## Ba₄Mo₃S₇ (barium molybdenum sulfide) [Fm-3m, No. 225]
r2SCAN results
bulk modulus: 50 GPa

## W₂Ru₅BeB₂ (tungsten ruthenium beryllium boride) [P4/mbm, No. 127]
r2SCAN results
bulk modulus: 311 GPa

## Ba3Si4C6 [P6/mmm]
r2SCAN results
bulk modulus: 88 GPa

## CsPd₂Te₃ (cesium palladium telluride) [R-3m, No. 166]
r²SCAN+rVV10 results
bulk modulus: 25 GPa

## MgZnO2 [Fd-3m]
r2SCAN results
bulk modulus: 179 GPa

## NaLiTe (sodium lithium telluride) [Pnma, No. 62]
r²SCAN+rVV10 results
bulk modulus: 27 GPa

## Pd₆In₂B (palladium indium boride) [Fm-3m, No. 225]
r2SCAN results
bulk modulus: 162 GPa

## BaN₁₀Si₇ [P1, No. 1]
r2SCAN results
bulk modulus: 158 GPa

## Cu₂O₃ (copper oxide) [Fdd2, No. 43]
r²SCAN+U+rVV10 results
bulk modulus: 126 GPa

## YRh₂As (yttrium rhodium arsenide) [Pnma, No. 62]
r²SCAN+rVV10 results
bulk modulus: 163 GPa

## C-type O₃Pr₂
r2SCAN results
bulk modulus: 128 GPa

## chalcopyrite CuFeS₂
r2SCAN results
bulk modulus: 83 GPa
experiment: bulk modulus 77 GPa (chalcopyrite, tetragonal, 300 K, high-pressure powder neutron diffraction)

## La2Cu3O2 [P-3m1]
r2SCAN results
bulk modulus: 91 GPa

## Ge₃O₆Ti [R3, No. 146]
r2SCAN results
bulk modulus: 38 GPa

## scheelite-type GeO₄Pu
r²SCAN+U results
bulk modulus: 193 GPa

## MnSc₁₄HfO₂₄ (manganese scandium hafnium oxide) [P-1, No. 2]
r2SCAN results
bulk modulus: 179 GPa